At the PBEsol level, Mg2RhIn (space group Cmcm) (+3.6% shear strain between [001] and [010]) shows a DOS within ~0.2 eV of EF of 0.430 states/eV per atom, an E(ε) − E(0) of 3.074 meV per atom and a shear stress σs of 1.471 GPa.
According to optB86b-vdW, trichromium silicide (space group Fm-3m) has a DOS within ~0.2 eV of EF of 0.885 states/eV per atom, a mean Fermi velocity ⟨vF⟩ of 2.784 10⁵ m/s, a spin polarization near EF of -2.13 %, a Hill shear modulus of 87.30 GPa, a VRH Young's modulus of 230.5 GPa and a C11 of 281.7 GPa. In the lab, Cr3Si (Pm-3n) shows a shear modulus of 137 GPa and a Young's modulus of 351 GPa.
According to r2SCAN+rVV10, NiAg3O6 (space group Cmmm) has a DOS within ~0.2 eV of EF of 0.618 states/eV per atom.
According to rSCAN, RuPt (space group P4/mmm) (+3.38% shear strain between [001] and [100]) has a DOS within ~0.2 eV of EF of 1.332 states/eV per atom and a mean Fermi velocity ⟨vF⟩ of 4.867 10⁵ m/s.
At the r2SCAN level, Nb8Ti (space group I4/mmm) (-3.6% biaxial strain in the (100) plane, other dimensions held) shows a DOS within ~0.2 eV of EF of 1.381 states/eV per atom, an E(ε) − E(0) of 57.82 meV per atom and an avg. in-plane stress (+ = tension) of -15.67 GPa.
At the r2SCAN level, NbTi2SSe5 (space group P3m1) (+3% biaxial strain in the (0001) plane) shows a DOS within ~0.2 eV of EF of 0.466 states/eV per atom.
According to r2SCAN, NiAl2 (space group C2/m) (-1.5% biaxial strain in the (100) plane) has a DOS within ~0.2 eV of EF of 0.397 states/eV per atom, an E(ε) − E(0) of 5.179 meV per atom and an avg. in-plane stress (+ = tension) of -3.985 GPa.
According to r2SCAN+rVV10, TiCoPtAl (space group I-4m2) has a DOS within ~0.2 eV of EF of 0.317 states/eV per atom and a mean Fermi velocity ⟨vF⟩ of 2.851 10⁵ m/s.